At the DFT (r2SCAN) level, CoOs3Ir6 (P4/nmm) shows a formation energy from the elements of 0.04 eV per atom.
At the r2SCAN+rVV10 level, Cd2Cs3F7 (P21/m) shows a formation energy from the elements of -2.77 eV per atom.
According to DFT (r2SCAN), BeKH3 (Immm) has a formation energy from the elements of -0.26 eV per atom.
According to r2SCAN+rVV10, NbOBrF2 (Cm) has a formation energy from the elements of -2.62 eV per atom.
At the DFT (PBE) level, tungsten trioxide (Fd-3m) shows a formation energy from the elements of -2.13 eV per atom. In the lab, WO3 (yellow, P21/c) shows a formation enthalpy of -840 kJ/mol (298 K).
According to r2SCAN+U, Fe6O5Cl8 (C2/m) has a formation energy from the elements of -1.31 eV per atom.
At the r2SCAN+rVV10 level, Na2CaSe2 (Pbcn) shows a formation energy from the elements of -1.54 eV per atom.
According to DFT (r2SCAN), TaKSiO5 (P-3m1) has a formation energy from the elements of -2.95 eV per atom.
According to r2SCAN+rVV10, Bi2TeSe2 (Pnma) has a formation energy from the elements of -0.34 eV per atom. Experiment gives Bi2TeSe2 (R-3m) a formation enthalpy of -0.265 eV/atom.
According to hybrid DFT (HSE06), BaGaSiH (P3m1) has a formation energy from the elements of -0.48 eV per atom.
According to DFT (r2SCAN), barium zirconium selenide (Pnma) has a formation energy from the elements of -1.93 eV per atom.
According to DFT (r2SCAN), PtCaF4 (I4/mcm) has a formation energy from the elements of -2.69 eV per atom.
According to DFT (PBE), sodium tetrafluoroborate (Cc) has a formation energy from the elements of -2.92 eV per atom. As measured, NaBF4 (Cmcm) has a formation enthalpy of -1844 kJ/mol.
According to r2SCAN+rVV10, SnAlBa (P-6m2) has a formation energy from the elements of -0.58 eV per atom.
At the r2SCAN+rVV10 level, WAlMgKO6 (P312) shows a formation energy from the elements of -2.64 eV per atom.
At the r2SCAN+U level, chromia (P6322) shows a formation energy from the elements of -2.23 eV per atom. In the lab, Cr2O3 (eskolaite, R-3c) shows a formation enthalpy of -1134.7 kJ/mol (298 K).
According to hybrid DFT (HSE06), CsTlOF2 (Cmcm) has a formation energy from the elements of -1.77 eV per atom.
At the r2SCAN+U+rVV10 level, Mn4AsCl5 (P2/m) shows a formation energy from the elements of -1.21 eV per atom.
According to DFT (PBE), monoclinic Fe(SO4)(OH) (C2/c) has a formation energy from the elements of -1.22 eV per atom.
At the DFT (r2SCAN) level, Fe2CuLiS4 (I-4) shows a formation energy from the elements of -0.74 eV per atom.
At the DFT (r2SCAN) level, Bi2AgNa3O6 (C2) shows a formation energy from the elements of -1.28 eV per atom.
According to DFT (r2SCAN), HfO2HCl (P3m1) has a formation energy from the elements of -2.42 eV per atom.
According to r2SCAN+U, Fe9Co3O16 (P2) has a formation energy from the elements of -1.62 eV per atom.
At the DFT (r2SCAN) level, TiAsSe (Immm) shows a formation energy from the elements of -0.98 eV per atom.
According to DFT (PBE), VReB2 (P21/c) has a formation energy from the elements of -0.58 eV per atom.
According to HSE06+D3, monoclinic potassium chlorate (P21/m) has a formation energy from the elements of -0.80 eV per atom. When it is measured, the formation enthalpy is -397.73 kJ/mol (298.15 K).
According to hybrid DFT (HSE06), Li3BN2 (P42/mnm) has a formation energy from the elements of -0.86 eV per atom. In the lab, Li3BN2 (P42/mnm) shows a formation enthalpy of -534.5 kJ/mol (high-temperature oxide melt drop solution calorimetry).
According to DFT (r2SCAN), LaCBr (C2/m) has a formation energy from the elements of -1.32 eV per atom.
According to DFT (r2SCAN), Fe2Cs2O3Se (R32) has a formation energy from the elements of -1.57 eV per atom.
According to DFT (r2SCAN), MgLa2Si2 (P4/mbm) has a formation energy from the elements of -0.72 eV per atom.
According to DFT (r2SCAN), LuLiGe (P63mc) has a formation energy from the elements of -0.73 eV per atom.
According to r2SCAN+U, Os4Cu3CeO12 (Im-3) has a formation energy from the elements of -1.33 eV per atom.